First-principles data

Q: What does r²SCAN+rVV10 give for LaNiO6Cl [P312] (remark: not the ground state)?
A: The net magnetic moment is 0.22 μB per atom.

Task: estimate the HSE06 result for orthorhombic W2Mo5Co [Pmmm, no. 47].
Answer: net magnetic moment 0.32 μB per atom

Task: estimate the Hartree-Fock result for monoclinic OsHBr2Cl4 [C2/m, no. 12].
Answer: net magnetic moment 0.38 μB per atom

Task: estimate the vdW-DF-C09 result for hexagonal ScMn5 [P6/mmm, no. 191] (keeping the ScCo5 lattice).
Answer: net magnetic moment 0.00 μB per atom

Task: estimate the HSE06 result for hexagonal MnI3 [P6_3/mcm, no. 193] (up-down-up-down spin configuration).
Answer: net magnetic moment 0.00 μB per atom

Q: What does v2-sregTM give for CrPt5P [P4/mmm] (spins up-up-down)?
A: The net magnetic moment is 0.15 μB per atom.

In the lab, MnSi (P213) shows a saturation moment per atom of 0.2 μB (cubic B20, single crystal, SQUID magnetometry).
Task: estimate the PBEsol result for B20 MnSi.
Answer: net magnetic moment 0.46 μB per atom

Q: What does HSE06 give for tetragonal VHfS4 [I-4, no. 82] (moments aligned ferromagnetically)?
A: The net magnetic moment is 0.17 μB per atom.

Q: What does r²SCAN+rVV10 give for triclinic C8H12Cl4N4O2V2 [P-1, no. 2]?
A: The net magnetic moment is 0.06 μB per atom.

Q: What does r2SCAN give for trigonal U3O8 [P-31m, no. 162]?
A: The net magnetic moment is 0.18 μB per atom.

Task: estimate the HSE06 result for Nb2CoSb [P21/m].
Answer: net magnetic moment 0.50 μB per atom

Q: What does r²SCAN+SOC give for tetragonal SrMnSb2 [P4/nmm, no. 129]?
A: The net magnetic moment is 0.00 μB per atom.

Q: What does r2SCAN give for orthorhombic Fe2Ni5Pd5 [Pmmm, no. 47] (Pmmm ordered phase, 33% dissimilar pairs)?
A: The net magnetic moment is 0.95 μB per atom.

Task: estimate the r2SCAN result for tetragonal FePd4Ni4 [I4/mmm, no. 139] (+3% biaxial strain parallel to (110)).
Answer: net magnetic moment 0.84 μB per atom

Q: What does PBEsol give for UAl2 [Fd-3m] (+3% uniaxial strain along [001])?
A: The net magnetic moment is 0.81 μB per atom.

Task: estimate the r²SCAN+rVV10 result for CaMnCl4 [P2/m].
Answer: net magnetic moment 0.83 μB per atom

Task: estimate the PBEsol+SOC result for tetragonal LuFeNS [P4/mmm, no. 123] (remark: not the ground state).
Answer: net magnetic moment 0.82 μB per atom

Q: What does r²SCAN+rVV10 give for rhombohedral VMn3Te8 [R-3m, no. 166]?
A: The net magnetic moment is 0.90 μB per atom.

Task: estimate the TM result for orthorhombic MnWCr4 [Pmma, no. 51].
Answer: net magnetic moment 0.50 μB per atom

Q: What does optB88-vdW give for NiCu [Pm-3m] (on the lattice of IrCu)?
A: The net magnetic moment is 0.11 μB per atom.

Task: estimate the r2SCAN result for cubic CeAu2In [Fm-3m, no. 225].
Answer: net magnetic moment 0.25 μB per atom

Q: What does v2-sregTM give for tetragonal MnPt7 [I4/mmm, no. 139]?
A: The net magnetic moment is 0.63 μB per atom.

Q: What does PBEsol give for tetragonal V2FeIr9 [P4/mmm, no. 123] (remark: not the ground state)?
A: The net magnetic moment is 0.28 μB per atom.

Task: estimate the r2SCAN result for Ni2F5 [C2/c].
Answer: net magnetic moment 0.43 μB per atom